Computed values

[r2SCAN meta-GGA] RuB2 (Pmmn, orthorhombic), biaxially strained by +1.6% in the (001) plane: a-axis lattice constant = 2.917 Å, b = 4.715 Å, c-axis lattice parameter = 4.011 Å, mass density = 7.386 g/cm³, mean nearest-neighbor separation = 1.962 Å, min. Ru–1NN distance = 2.154 Å [measured: RuB2 (Pmmn): a = 2.866 Å (powder XRD, on the paper's own axes); unstrained RuB2 (Pmmn): density 7.567 g/cm³ (X-ray)]